Simulation summary

Compound	Symmetry	System	Theory	Remark	Result	measured
ZrTaGe2	Immm	-	r2SCAN meta-GGA	doubtful: it includes the strain energy of another functional's geometry	enthalpy of formation -0.34 eV per atom	-
CoAl	P-3m1	-	rVV10	-	calculated energy gap 0.00 eV	CoAl (Pm-3m): band gap 0 eV (metallic, no gap)
ordered In0.25Sc0.75N	P-6m2	-	HSEsol	-	calculated E_g^dir 2.147 eV	-
Co2GeO4	Fd-3m	-	r2SCAN meta-GGA	-	total magnetic moment per atom 0.86 Bohr magnetons per atom	-
InGaO3	C2/m	-	r2SCAN meta-GGA	-	O-site bond distance averaged over the first neighbor shell 2.069 Å	-
Na3PS4	P-421c	at 1.5 GPa	DFT-LDA	-	calculated energy gap 1.90 eV	Na3PS4 (P-421c) at ambient pressure: band gap 4.05 eV (powder, UV-vis diffuse reflectance)
BaCd2Sb2	P-3m1	on the lattice of BaCd2As2	r2SCAN meta-GGA	without LO-TO splitting	maximum zone-center phonon frequency (no LO-TO splitting) 177 1/cm	-
TiTaC2	R-3m	-0.5% biaxial strain in the (0001) plane	DFT (PBEsol)	-	(0001) out-of-plane strain 0.327 %	-
Hf4AlN3	P63/mmc	-	DFT (PBE)	-	volume 13.6 Å³/atom	-
HfZr2O6	I4/mmm	-	DFT (PBEsol)	-	volume 10.7 Å³/atom	-
CdZnS2	P3m1	P3m1 order with 38% unlike pairs	Stillinger-Weber (force field)	-	volume 22.1 Å³/atom	-
Pb2HfTiO6	R3m	-	DFT (PBE)	-	enthalpy of formation -2.45 eV per atom	-
Cu2S	Pn-3m	+3% biaxial strain in the (001) plane	r2SCAN+D4	-	calculated energy gap 1.24 eV	unstrained Cu2S (chalcocite, P21/c): band gap 1.2 eV (direct)
MoSeS	P-6m2	-	RPBE	-	electron band mass 0.67 m₀	-
ZrCrN2	P-6m2	-	revPBE	not the ground state	total magnetic moment per atom 0.74 Bohr magnetons per atom	-
orthorhombic MgSiN2	Pna21	-2% uniaxial strain along [100]	DFT (PBE)	-	length of lattice vector a 5.203 Å; b 6.555 Å; c-axis lattice parameter 5.032 Å; density 3.112 g/cm³; mean distance to the closest neighbouring atom 1.832 Å; minimum distance from Mg to its nearest neighbors 2.076 Å	MgSiN2 (Pna21): a = 5.282, b = 6.459, c = 4.986 Å (293 K, powder XRD, on the paper's own axes); unstrained MgSiN2 (Pna21): density 3140 kg/m³ (ceramic, 300 K)
Ge2SiN4	Imma	-2% biaxial strain in the (001) plane	DFT (PBE)	-	volume 9.4 Å³/atom	-
CdSbS3	C2/m	-	PBE+D3(BJ)	-	mean S-site bond distance (CN = 3) 2.613 Å	-
SrCdF4	P4/nmm	-	PBE0	-	calculated E_g^dir 6.854 eV	-
ordered Hf0.5Zr0.5O2	I41/a	-	DFT (PBE)	-	volume 11.4 Å³/atom	-
TiOHCl	Pmm2	-0.8% biaxial strain in the (001) plane	DFT-LDA	doubtful	E_strain 1.168 meV per atom; mean in-plane normal stress in the tension-positive convention -2.143 GPa	-
antiperovskite Mn3GaC	-	no spin	DFT (PBEsol)	-	N(E) within ~0.4 eV of E_F 1.536 states/eV per atom; ΔE vs. FM start 135.4 meV per Mn atom	-
Nb4WC5	R-3m	on the lattice of Zr4WC5	DFT (PBE)	-	N(E) within ~0.2 eV of E_F 0.501 states/eV per atom	-
InSbO2Te2	Cmmm	-	DFT (PBE)	-	density 6.191 g/cm³; mean distance to the closest neighbouring atom 2.454 Å; length of lattice vector a 6.969 Å; b 12.47 Å; c-axis lattice parameter 3.233 Å; mean Te-site bond distance (CN = 2) 3.190 Å	-
HfNiGeSi	Pm	+1.2% biaxial strain in the (001) plane	DFT (PBE)	-	N(E) within ~0.2 eV of E_F 0.532 states/eV per atom; mean in-plane normal stress in the tension-positive convention 1.742 GPa	-
HfNb2WN4	Pmm2	+1% biaxial strain in the (001) plane	DFT (PBEsol)	-	volume 10.6 Å³/atom	-
Ba2SnTiO6	Amm2	-1.5% uniaxial strain along [010]	rigid-ion Morse (force field)	doubtful	E_strain 2.277 meV per atom; σ (uniaxial, tension positive) -3.674 GPa	-
SrCa3Mn4O12	Pm	-	PBE+U	-	length of lattice vector a 5.371 Å; b 7.612 Å; c-axis lattice parameter 5.412 Å; cell angle beta (conventional cell) 90.10 °	-
WS2	P63/mmc	+2% biaxial strain in the (0001) plane, other dimensions held	PBE+D3(BJ)	-	mean distance to the closest neighbouring atom 2.421 Å; minimum distance from S to its nearest neighbors 2.421 Å; longest S bond length in the first coordination shell 2.421 Å	-
Ta2Mo2GeSi7	Imm2	-	r2SCAN meta-GGA	-	N(E) within ~0.4 eV of E_F 0.269 states/eV per atom	-
HfTa2ZrSi4	Pmm2	-2% biaxial strain in the (001) plane	r2SCAN meta-GGA	-	N(E) within ~0.2 eV of E_F 0.536 states/eV per atom; mean in-plane normal stress in the tension-positive convention -1.383 GPa	-
PbSrSb4O12	P-31m	-	DFT (PBEsol)	-	enthalpy of formation -1.73 eV per atom	-